Simulation summary

Task: estimate the PET-OMat-S (machine-learned potential) result for CdCN2 [R-3m].
Answer: average κL at 300 K 4.067 W/(m·K), lattice thermal conductivity perpendicular to the c axis at 300 K 3.430 W/(m·K), phonon thermal conductivity along the c-axis at 300 K 5.342 W/(m·K) and orientation-averaged phonon thermal conductivity at 300 K for isotopically pure material 4.087 W/(m·K)

Q: What does r²SCAN+rVV10 give for NaTlSe2 [R-3m]?
A: The formation energy is -0.66 eV atom⁻¹.

Q: What does PBEsol give for LiScS2 [R-3m] (ε = +2.25% along [1-100], all other strain components zero)?
A: The strain energy per atom is 3.547 meV/atom and the uniaxial stress (tension positive) is 2.959 GPa.

Q: What does PBEsol give for zinc blende AlP (+1% biaxial strain parallel to (001))?
A: The ρ is 2.333 g/cc, the ⟨dNN⟩ is 2.375 Å, the smallest first-neighbour distance of aluminum is 2.375 Å, the longest Al bond length in the first coordination shell is 2.375 Å and the εzz (z normal to the (001) plane) is -1.045 %.
Measurements on unstrained AlP (cubic, F-43m) find a density of 2.4 g/cm³ (300 K).

Q: What does RPBE give for TiMoN [I-4m2]?
A: The V/N is 12.2 Å^3/atom.

Task: estimate the r2SCAN result for LaB6 [Pm-3m].
Answer: formation energy -0.63 eV atom⁻¹
Experimentally, it has a formation enthalpy of -400.4 kJ/mol (298 K, solution calorimetry in Pt).

Task: estimate the PBEsol result for CaO (pressurized to 16 GPa).
Answer: electron effective mass m* 0.51 m_0
Experiment gives CaO (phase not stated) at ambient pressure an electron mass of 0.68 m_e (700 to 800 K, polaron, Hall mobility).

Q: What does r2SCAN give for AlBP2 [P-4m2] (pressurized to 5 GPa)?
A: The V/N is 15.3 Å^3/atom.

Q: What does r2SCAN give for ZrSiC2 [P3m1]?
A: The theoretical direct band gap is 1.122 eV.

Task: estimate the PBEsol result for Ti [Fm-3m].
Answer: electrical resistivity at 300 K 36.1 uOhm cm
In the lab, Ti (hexagonal) shows a resistivity of 42 μΩ cm (ideal (bulk) value).

Q: What does LDA give for TiO2 [Pnma] (remark: doubtful: it includes the strain energy of another functional's geometry)?
A: The formation energy is -3.28 eV atom⁻¹.
When TiO2 (P42/mnm) is measured, the formation enthalpy is -943.9 kJ/mol (298 K, CODATA review of thermochemical data).

Task: estimate the PET-MAD-S 1.6 (machine-learned potential) result for body-centered cubic Sn.
Answer: ΔE with respect to the β-tin structure 105.7 meV/atom

Task: estimate the GW (G0W0@PBE) result for C [Fd-3m] (+0.8% biaxial strain parallel to (001)).
Answer: theoretical direct band gap 7.136 eV
When unstrained C (diamond, Fd-3m) is measured, the smallest direct gap is 7.4 eV (300 K).

Task: estimate the PBEsol result for Ta2RuCu [I4/mmm].
Answer: lattice parameter a 3.975 Å, c 7.574 Å, ρ 14.61 g/cc and ⟨dNN⟩ 2.745 Å

Task: estimate the HSE06@PBE result for α-LiAlO2 [R-3m] (+1.6% biaxial strain in the (11-20) plane).
Answer: theoretical direct band gap 8.034 eV

Task: estimate the HSE06@PBE result for Cs2AgBiCl6 double perovskite [Fm-3m] (pressurized to 1 GPa).
Answer: theoretical Eg 2.70 eV
When Cs2AgBiCl6 (elpasolite (double perovskite), Fm-3m) at ambient pressure is measured, the band gap is 2.77 eV (powder, indirect).

Task: estimate the PET-OMAD-S (machine-learned potential) result for NbSb2 [C2/m].
Answer: shear modulus (VRH average) 65.39 GPa, aggregate Young's modulus Y (VRH) 161.2 GPa, Poisson's ratio νH in the Hill approximation 0.232, isotropic aggregate VP 4.727 km s⁻¹, transverse elastic wave velocity in the polycrystal 2.791 km s⁻¹ and elastic-constant Debye temperature TD 327.6 K

Q: What does SevenNet-0 (machine-learned potential) give for MgZn2O3 [P3m1] (uniaxially strained by +1% along [0001])?
A: The V/N is 12.4 Å^3/atom.

Task: estimate the LDA result for InAl3Sb4 [P-43m].
Answer: V/N 29.5 Å^3/atom

Q: What does PBEsol give for Nb2GaC MAX phase?
A: The 300 K lattice-scattering resistivity in the basal plane is 16.80 uOhm cm, the phonon-limited resistivity along the c axis at 300 K is 42.25 uOhm cm, the λep is 0.385 and the average distance an electron travels between collisions at 300 K is 6.779 nm.

Q: What does PBEsol give for GaAlP2 [P3m1]?
A: The lowest zone-centre optic mode frequency (negative when imaginary) is 86.48 cm⁻¹, the average κL at 300 K is 49.04 W/(m·K), the lattice thermal conductivity perpendicular to the c axis at 300 K is 52.89 W/(m·K), the phonon thermal conductivity along the c-axis at 300 K is 41.34 W/(m·K) and the orientation-averaged phonon thermal conductivity at 300 K for isotopically pure material is 50.14 W/(m·K).

Task: estimate the PW91 result for Bi2O2Se [I4/mmm].
Answer: theoretical direct band gap 1.507 eV

Q: What does PBE give for AuCu3-type ScIn3?
A: The density of states N(E) averaged over approximately EF ± 0.2 eV is 0.491 states/eV per atom and the mean carrier speed at the Fermi energy is 6.474 10⁵ m/s.

Q: What does rVV10 give for Li2CuPb [F-43m]?
A: The density of states N(E) averaged over approximately EF ± 0.2 eV is 0.274 states/eV per atom and the mean carrier speed at the Fermi energy is 9.748 10⁵ m/s.